- cubic GaAs, (1 1 0) surface plane, thickness t = 8.1 Å: Tersoff (force field) specific surface energy 0.92 J m⁻²; vs expt.: surface energy = 0.86 J/m² (zinc-blende, (110) face)
- SnSSe, two-dimensional crystal: PET-MAD-S 1.6+D3(BJ) (machine-learned potential) mean 2D Young's modulus 62.99 N/m
- Pd2GeSi (P2_1/m): LDA near-Fermi-level density of states (DOS, window half-width ≈ 0.2 eV) 0.284 states/eV per atom
- BaIr2P2 (I4/mmm), Ca-on-Ba substitution (Ca(Ba)), substituted fraction x = 1/5: r2SCAN+rVV10 (remark: doubtful: it includes the strain energy of another functional's geometry) substitutional energy 0.94 eV
- marcasite-type RuP2, Mn-on-Ru substitution (Mn(Ru)), substituted fraction x = 1/8: HSEsol computed largest eigenvalue gap in the neighborhood of the Fermi level 0.746 eV, computed HOMO-LUMO energy gap ΔEHL 0.746 eV, total spin moment per cell 1 μ_B, largest atomic spin magnetic moment 1.388 μ_B; vs expt.: undoped RuP2 (Pnnm): band gap = 1.0 eV (powder, 300 K, handbook value)
- GaInO3 (R-3), (0001) surface plane, thickness t = 9.4 Å: PBEsol mean distance to the closest neighbouring atom 1.984 angstrom, geometric slab thickness excluding atomic radii 7.191 angstrom, shortest interatomic distance 1.908 angstrom
- CuBi (P6_3/mmc), Sb-on-Bi substitution (Sb(Bi)), substituted fraction x = 1/16: PBE (remark: doubtful: the average over energy may be far from the value at the Fermi level itself, and can even change the other way) near-Fermi-level density of states (DOS, window half-width ≈ 0.4 eV) 0.404 states/eV per atom
- AlGa3 (Pm-3m): PET-OMat-S (machine-learned potential) mixing energy relative to Al and Ga in the Fm-3m structure 23.89 meV/atom
- rhombohedral BiFeO3, Mg-on-Bi substitution (Mg(Bi)), substituted fraction x = 1/6: PBEsol total spin moment per cell 0.994 μ_B, largest atomic spin magnetic moment 3.613 μ_B
- NaH (Fm-3m), (1 1 0) surface plane, thickness t = 3.4 Å: revPBE specific surface energy 0.33 J m⁻²
- AlNbO4 (Cmmm): PBEsol effective mass of electrons 0.84 m_e
- As2Te3, two-dimensional crystal: HSE06@PBE E_vac − E_VBM 4.70 eV